{"compound": "Ru2VIn", "space_group": "P4/mmm", "method": "r2SCAN", "ΔH_f [eV per atom]": -0.28}
{"compound": "HfP2S6", "space_group": "Fdd2", "method": "r2SCAN", "ΔH_f [eV per atom]": -0.80}
{"compound": "Pt6InSn", "space_group": "Fm-3m", "method": "r2SCAN", "ΔH_f [eV per atom]": -0.42}
{"compound": "SnNbS2", "space_group": "P6_3/mmc", "method": "r2SCAN+rVV10", "ΔH_f [eV per atom]": -1.01}
{"compound": "Pt4Si", "space_group": "P4/nmm", "method": "r2SCAN", "ΔH_f [eV per atom]": -0.48}
{"compound": "TaTe5", "space_group": "Cmcm", "method": "vdW-DF3-opt2", "ΔH_f [eV per atom]": -0.14}
{"compound": "Sc5As2S", "space_group": "Pnma", "method": "r2SCAN", "ΔH_f [eV per atom]": -1.35}
{"compound": "Li2CeN2", "space_group": "P-3m1", "method": "HSE06", "ΔH_f [eV per atom]": -0.96}
{"compound": "Lu16Cu15FeO48", "space_group": "P1", "method": "r2SCAN+U", "ΔH_f [eV per atom]": -2.29}
{"compound": "MgIn16Ge7Te32", "space_group": "I-4", "method": "HSEsol", "ΔH_f [eV per atom]": -0.26}
{"compound": "AlSiCN", "space_group": "Pmn21", "method": "r2SCAN", "ΔH_f [eV per atom]": -0.91}
{"compound": "BaRh5As3", "space_group": "Cmcm", "method": "r2SCAN", "ΔH_f [eV per atom]": -0.68}
{"compound": "NdIrCl", "space_group": "R-3m", "method": "rev-vdW-DF2", "ΔH_f [eV per atom]": -1.46}
{"compound": "LiSrP", "space_group": "P6_3/mmc", "method": "r2SCAN+rVV10", "ΔH_f [eV per atom]": -1.16}
{"compound": "Ca13Hg2", "space_group": "P-1", "method": "r2SCAN", "ΔH_f [eV per atom]": -0.14}
{"compound": "Sr3MgGeN4", "space_group": "Pnna", "method": "r2SCAN", "ΔH_f [eV per atom]": -0.85}
{"compound": "Ca26Hg(O2)27", "space_group": "I4/mmm", "method": "r2SCAN", "ΔH_f [eV per atom]": -1.99}
{"compound": "Ca2AgMn2V3O12", "space_group": "I4_1/acd", "method": "r2SCAN+U", "ΔH_f [eV per atom]": -2.50}
{"compound": "Na8TbPaMo8O32", "space_group": "I-4", "method": "r2SCAN", "ΔH_f [eV per atom]": -2.44}
{"compound": "In2Se5", "space_group": "C2", "method": "r2SCAN+rVV10", "ΔH_f [eV per atom]": -0.44}
{"compound": "Zr2NiP2", "space_group": "P6_3/mmc", "method": "r2SCAN", "ΔH_f [eV per atom]": -1.42}
{"compound": "Mn2HfSe6", "space_group": "P-3m1", "method": "r2SCAN+rVV10", "ΔH_f [eV per atom]": -0.96}
{"compound": "LiTlHPO3", "space_group": "C2", "method": "r2SCAN+rVV10", "ΔH_f [eV per atom]": -1.81}
{"compound": "CuAu-ordered CuAlSe2", "method": "r2SCAN", "ΔH_f [eV per atom]": -0.74}
{"compound": "monoclinic YNbO4", "method": "r2SCAN", "ΔH_f [eV per atom]": -3.46}
{"compound": "MgTi4N5", "space_group": "I4/m", "method": "r2SCAN", "ΔH_f [eV per atom]": -1.82}
{"compound": "Fe2P-type Ni2P", "method": "r2SCAN", "ΔH_f [eV per atom]": -0.49, "experiment": "formation enthalpy -44 kcal/mol (298 K)"}
{"compound": "Li3AsO4", "space_group": "Pmn21", "method": "r2SCAN+rVV10", "ΔH_f [eV per atom]": -2.12, "experiment": "formation enthalpy -1702 kJ/mol (298 K, Barin's thermochemical tables)"}
{"compound": "ordered CdSe0.5S0.5", "space_group": "P3m1", "method": "r2SCAN+rVV10", "ΔH_f [eV per atom]": -0.75}
{"compound": "Pt3Si2", "space_group": "Cmcm", "method": "PBEsol", "ΔH_f [eV per atom]": -0.69}
{"compound": "TbBi3S6", "space_group": "P2_1/m", "method": "r2SCAN+rVV10", "ΔH_f [eV per atom]": -0.94}
{"compound": "TaV2C2", "space_group": "R3m", "system": "no spin", "method": "r2SCAN", "ΔH_f [eV per atom]": -0.58}